Calculated properties

| crystal | symmetry | system | measured | functional | remark | result |
|---|---|---|---|---|---|---|
| Al$_2$NP | P3m1 | (11-20)-oriented surface, 6.9 Å film | - | r2SCAN | - | ionization potential 5.49 eV |
| zirconium monosulfide | - | (110)-oriented film, about 8 Å thick, with Te for the outermost S | - | LDA | - | density of states within about 0.2 eV of the Fermi level 0.872 states/eV per atom |
| Hg2Zn3S5 | Cm | - | - | HSE06 | - | calculated widest gap near the Fermi level 1.402 eV; calculated gap between filled and empty levels 1.402 eV |
| α-tin monoselenide | Pnma | nanosheet, 1 layer | - | LDA | doubtful: it includes the strain energy of another functional's geometry | energy of formation -0.28 eV per atom |
| In$_3$PSb$_2$ | P3m1 | Sn substitutional on In (next to 1 P and 3 Sb), 1 in 12 | - | PBE | - | substitution energy 0.46 eV |
| SnSi$_2$ | P3m1 | - | - | LDA | - | calculated gap between filled and empty levels 0.000 eV |
| FeAsS | P21/c | (001) surface, 10.5 Å film | - | PW91 | doubtful | work function 4.59 eV |
| CdTeMoO$_6$ | P-42$_1$m | - | - | SCAN | doubtful | hole mass (harmonic mean over directions) 2.212 m_e |
| ordered Hf$_{0.5}$Zr$_{0.5}$N | P-3m1 | neutral N-site vacancy (next to 6 Zr), 32-atom cell, from the pure elements | - | SevenNet-l3i5 (machine-learned potential) | - | defect formation energy 3.29 eV |
| lead monoxide | - | nanosheet | - | HSE06 | - | electron affinity 1.77 eV |
| C | Fd-3m | (111) surface, 18.6 Å film, hydrogen-capped | - | HSE06@PBE | - | ionization potential 3.98 eV |
| ordered HfTa$_{1.5}$Nb$_{0.5}$C$_3$ | P2/m | Mo substitutional on Ta (site 1 of 2), 1 in 6 | - | r2SCAN | - | substitution energy 1.76 eV |
| ordered WGe$_{0.5}$Si$_{1.5}$ | Amm2 | neutral Si-site vacancy (next to 5 Si and 5 W), 36-atom cell | - | PBE | - | density of states within about 0.4 eV of the Fermi level 0.297 states/eV per atom |
| InSc$_2$N$_3$ | P-3m1 | neutral N-site vacancy (next to 3 In and 3 Sc), 24-atom cell, from the pure elements | - | PBEsol | - | defect formation energy 2.31 eV |
| Au$_4$N$_3$F$_3$ | C2 | (100)-oriented surface, 9.0 Å film | - | r2SCAN | - | calculated smallest direct gap 0.453 eV |
| bcc molybdenum | - | (110)-oriented surface, 8.9 Å film | Mo (Im-3m): mean surface energy 1.96 J/m² (solid-vapor, at the melting point) | spline MEAM (force field) | - | surface energy 2.62 J/m² |
| Fe2RhCo | Fm-3m | (110) surface, 4.1 Å film | - | PBEsol | - | surface energy 2.28 J/m² |
| Sn$_8$AuPd | - | (010)-oriented film, about 12 Å thick (on the ordered crystal's own axes), with Ge for the outermost Sn | - | r2SCAN | - | work function 4.51 eV |
| ordered SnS$_{1.5}$Se$_{0.5}$ | Cm | - | - | HSE06 | - | calculated band gap 1.51 eV |
| Zn$_2$MgO$_3$ | Cm | Cu substitutional on Mg (site 1 of 2), 1 in 6 | Zn2MgO3 (alloy, P63mc): band gap 3.99 eV (film, optical transmission) | PBE0 | doubtful | calculated widest gap near the Fermi level 3.696 eV |
| BP | - | (110) film, about 10 Å thick | - | PBEsol | - | lattice constant a 3.198 Å; lattice constant b 4.523 Å; mean distance to the nearest neighbour 1.924 Å; height between the outermost atoms 8.263 Å |
| ordered In$_{0.5}$Al$_{0.5}$P | Pmn2$_1$ | (100)-oriented surface, 6.0 Å film | - | PET-OMAD-S+D3(BJ) (machine-learned potential) | - | surface energy 1.05 J/m² |
| antifluorite Rb2Se | Fm-3m | (111) surface, 4.6 Å film | - | r2SCAN+rVV10 | - | electron affinity 1.04 eV |
| TiMo2S4 | C2/m | (010) surface, 4.7 Å film | - | PET-OMAD-S (machine-learned potential) | - | surface energy 1.15 J/m² |